DFT results

IrSr2BaO5 (Immm, No. 71) by r2SCAN meta-GGA => cell volume per atom 15 Å3/atom
ordered W0.5Mo0.5O3 (P2_1, No. 4) by r2SCAN+U => cell volume per atom 14 Å3/atom
ZrLi2P2 (P-3m1, No. 164) by r2SCAN meta-GGA => cell volume per atom 17 Å3/atom
IrNaB (P6_3/mmc, No. 194) by r2SCAN meta-GGA => cell volume per atom 16 Å3/atom
Zr2Ir (Pnma) by r2SCAN meta-GGA => cell volume per atom 21 Å3/atom
Ca3PbSe4 (Pm-3m) by r2SCAN+rVV10 => cell volume per atom 27 Å3/atom
MgLi5Ge2 (Pmmn, No. 59) by DFT (PBE) => cell volume per atom 18 Å3/atom
LiMgP (Pnma) by LAK => cell volume per atom 18 Å3/atom
ZrYAsSe (R3m, No. 160) by r2SCAN meta-GGA => cell volume per atom 22 Å3/atom
Ag2YLaAs4 (Cm, No. 8) by r2SCAN+rVV10 => cell volume per atom 21 Å3/atom
YPb2F7 (C2/c, No. 15) by r2SCANh => cell volume per atom 14 Å3/atom
KScSn2S6 (C2/m) by r2SCAN+rVV10 => cell volume per atom 27 Å3/atom
Na(HF)2F·H2O (Cc, No. 9) by r2SCAN+rVV10 => cell volume per atom 10 Å3/atom
Be2W4C5 (R-3m, No. 166) by r2SCAN meta-GGA => cell volume per atom 9 Å3/atom
lonsdaleite silicon by r2SCAN meta-GGA => cell volume per atom 20 Å3/atom [experiment: Si (Fd-3m): volume 20.02 Å³/atom (300 K, diffraction)]
vanadium(III) fluoride (Imma, No. 74) by r2SCAN meta-GGA => cell volume per atom 14 Å3/atom [experiment: VF3 (R-3c): volume 12.95 Å³/atom (diffraction)]